At the GGA-PBE level, tetragonal Li₂CdSiS₄ in I4̄ (remark: without LO-TO splitting) shows a top optical phonon of 488 cm⁻¹.
According to r²SCAN, anti-CdI2-type Ag₂O (remark: without LO-TO splitting) has a top optical phonon of 327 cm⁻¹. Experiment gives Ag2O (Pn-3m) a highest zone-centre phonon of 540 cm⁻¹ (powder, 300 K, far-infrared absorption).
At the PET-OMat-S (machine-learned potential) level, rhombohedral Mg₄SnSe₄Te in R3m (remark: without LO-TO splitting) shows a top optical phonon of 297 cm⁻¹.
According to Stillinger-Weber (force field), a 2D form of WSSe (under an in-plane biaxial strain of +1.5%) (remark: without LO-TO splitting) has a top optical phonon of 483 cm⁻¹.
According to GGA-PBEsol, trigonal TiO₂ in P3₂21 (+1.2% (112̄0) biaxial strain) (remark: without LO-TO splitting) has a top optical phonon of 971 cm⁻¹. When unstrained TiO2 (rutile, P42/mnm) is measured, the highest zone-centre phonon is 826 cm⁻¹ (single crystal, B2g mode).
At the PET-OMat-S (machine-learned potential) level, antifluorite Mg₂Pb (under uniaxial strain of +3% in the [001] direction) (remark: without LO-TO splitting) shows a top optical phonon of 194 cm⁻¹.
According to LDA, hexagonal TaSi in P6₃/mmc (at 1.5 GPa) (remark: without LO-TO splitting) has a top optical phonon of 477 cm⁻¹.
At the GGA-PBEsol level, tetragonal BaTiO3 in P4mm (+1.5% biaxial strain in the (100) plane) (remark: without LO-TO splitting) shows a top optical phonon of 544 cm⁻¹. In experiments on unstrained BaTiO3 (tetragonal perovskite, P4mm), the highest zone-centre phonon is 520 cm⁻¹ (powder, 300 K, Raman spectroscopy).
According to PET-OMat-S (machine-learned potential), orthorhombic TiSi in Cmmm (at 7.5 GPa) (remark: without LO-TO splitting) has a top optical phonon of 393 cm⁻¹.
According to GGA-PBE, orthorhombic GaAl₂PAs₂ in Imm2 (remark: without LO-TO splitting) has a top optical phonon of 414 cm⁻¹.
According to GGA-PBEsol, orthorhombic Ag₂S in Cmcm (+1.2% (100) biaxial strain) (remark: without LO-TO splitting) has a top optical phonon of 300 cm⁻¹.
According to r²SCAN, trigonal In₃P₂As in P3m1 (remark: without LO-TO splitting) has a top optical phonon of 327 cm⁻¹.
According to RPBE, BeS in F-43m (on the lattice of BeSe) (remark: without LO-TO splitting) has a top optical phonon of 406 cm⁻¹.
According to SevenNet-l3i5 (machine-learned potential), tetragonal Mg₄Sb₂O in I4/mmm (remark: without LO-TO splitting) has a top optical phonon of 494 cm⁻¹.
According to r²SCAN, a 2D form of WSeTe (uniaxial ε = +2.25% along the shortest lattice translation) (remark: without LO-TO splitting) has a top optical phonon of 279 cm⁻¹.
At the GGA-PBE level, hcp Al in P6₃/mmc (remark: without LO-TO splitting) shows a top optical phonon of 295 cm⁻¹.
At the GFN1-xTB (tight binding) level, cubic TiC (at 12 GPa) (remark: without LO-TO splitting) shows a top optical phonon of 426 cm⁻¹.
According to rev-vdW-DF2, tetragonal ZrO₂ in I4₁/amd (at the lattice parameters of TiO₂) (remark: without LO-TO splitting) has a top optical phonon of 880 cm⁻¹. Experimentally, unstrained ZrO2 (monoclinic, P21/c) has a highest zone-centre phonon of 757 cm⁻¹ (highest Raman-active mode, Raman spectroscopy).
According to r²SCAN, CaI2 in Pnnm (remark: without LO-TO splitting) has a top optical phonon of 191 cm⁻¹.
According to GGA-PBEsol, orthorhombic Ca₃CdO₄ in Cmmm (under uniaxial strain of -1% in the [100] direction) (remark: without LO-TO splitting) has a top optical phonon of 471 cm⁻¹.
At the LDA level, orthorhombic ordered Si₀.₅Ge₀.₅ in Pmm2 (remark: without LO-TO splitting) shows a top optical phonon of 477 cm⁻¹. Measurements on Si0.5Ge0.5 (diamond-type random alloy, Fd-3m) find a highest zone-centre phonon of 490 cm⁻¹ (film, 300 K, Raman scattering).
According to PET-MAD-S 1.6+D3(BJ) (machine-learned potential), zincblende AlAs (remark: without LO-TO splitting) has a top optical phonon of 359 cm⁻¹. When it is measured, the highest zone-centre phonon is 363 cm⁻¹ (zinc blende, Raman).
According to MACE-MPA-0 (machine-learned potential), tetragonal CaHfB₄C₄ in P4/m (remark: without LO-TO splitting) has a top optical phonon of 1347 cm⁻¹.
At the GGA-PBEsol level, trigonal ordered Cd₀.₅Zn₀.₅S in P3m1 (-0.5% (0001) biaxial strain) (remark: without LO-TO splitting) shows a top optical phonon of 337 cm⁻¹.
At the PET-OMat-S (machine-learned potential) level, trigonal GeMo₃C₃Sn in P3m1 (remark: without LO-TO splitting) shows a top optical phonon of 674 cm⁻¹.
According to PBE+D3(BJ), BaSnF4 in P4/nmm (+3% uniaxial strain along [110], other dimensions held) (remark: without LO-TO splitting) has a top optical phonon of 447 cm⁻¹. As measured, BaSnF4 (P4/nmm) has a highest zone-centre phonon of 467 cm⁻¹ (powder, Raman at ambient pressure).
At the rev-vdW-DF2 level, rhombohedral Bi₂O₂Se in R3m (remark: without LO-TO splitting) shows a top optical phonon of 344 cm⁻¹.
According to r²SCAN, tetragonal ordered Sc₀.₂₅In₀.₂₅Al₀.₅N in P4/mmm (remark: without LO-TO splitting) has a top optical phonon of 774 cm⁻¹.
According to MACE-MPA-0 (machine-learned potential), Pb2SbPO6 in Pmm2 (remark: without LO-TO splitting) has a top optical phonon of 1078 cm⁻¹.
At the PET-OMat-S (machine-learned potential) level, cubic ScAgCdAl in F4̄3m (remark: without LO-TO splitting) shows a top optical phonon of 242 cm⁻¹.
At the GGA-PBE level, rhombohedral LaGaBi₂O₆ in R3 (remark: without LO-TO splitting) shows a top optical phonon of 554 cm⁻¹.
At the PET-OMat-S (machine-learned potential) level, Mo3AlC2 in P63/mmc (remark: without LO-TO splitting) shows a top optical phonon of 619 cm⁻¹.